At the r2SCAN level, Al3P2As [Imm2] shows a polycrystalline longitudinal sound velocity of 7.331 km s⁻¹, a v$_t$ (polycrystal) of 4.192 km s⁻¹ and an elastic Debye temperature θ$_D$ of 500.7 K.
At the SevenNet-0 (machine-learned potential) level, PtCoSi [F$\bar{4}$3m] shows a polycrystalline longitudinal sound velocity of 4.849 km s⁻¹, a v$_t$ (polycrystal) of 1.967 km s⁻¹ and an elastic Debye temperature θ$_D$ of 274.4 K.
According to MACE-MPA-0+D3(BJ) (machine-learned potential), ZnSO4 [F-43m] has a polycrystalline longitudinal sound velocity of 6.008 km s⁻¹, a v$_t$ (polycrystal) of 2.063 km s⁻¹ and an elastic Debye temperature θ$_D$ of 255.7 K.
At the EAM (force field) level, B2 AlCo [Pm$\bar{3}$m] shows a polycrystalline longitudinal sound velocity of 5.612 km s⁻¹, a v$_t$ (polycrystal) of 2.358 km s⁻¹ and an elastic Debye temperature θ$_D$ of 336.9 K. In experiments on it, the Debye temperature is 630 K (calorimetric, adiabatic low-temperature calorimetry).
According to PET-OMAD-S (machine-learned potential), CuY [Pm$\bar{3}$m] has a polycrystalline longitudinal sound velocity of 4.312 km s⁻¹, a v$_t$ (polycrystal) of 2.311 km s⁻¹ and an elastic Debye temperature θ$_D$ of 282.7 K. Experimentally, CuY (Pnma) has a Debye temperature of 260 K (calorimetric, calorimetry 2-80 K).
According to MACE-MPA-0 (machine-learned potential), CoCuCr$_4$O$_8$ [F$\bar{4}$3m] (remark: not the ground state) has a polycrystalline longitudinal sound velocity of 6.402 km s⁻¹, a v$_t$ (polycrystal) of 2.911 km s⁻¹ and an elastic Debye temperature θ$_D$ of 442.7 K.
At the GFN1-xTB (tight binding) level, fcc silver shows a polycrystalline longitudinal sound velocity of 3.872 km s⁻¹, a v$_t$ (polycrystal) of 1.513 km s⁻¹ and an elastic Debye temperature θ$_D$ of 191.7 K. In the lab, it shows a longitudinal speed of sound of 3.7 km/s (isotropic material), a transverse speed of sound of 1.61 km/s (polycrystal, 295 K) and a Debye temperature of 216 K (single crystal, from elastic constants, from literature single-crystal elastic constants).
At the MACE-MPA-0+D3(BJ) (machine-learned potential) level, Na3AsS4 [I-43m] shows a polycrystalline longitudinal sound velocity of 4.162 km s⁻¹, a v$_t$ (polycrystal) of 2.086 km s⁻¹ and an elastic Debye temperature θ$_D$ of 253.6 K.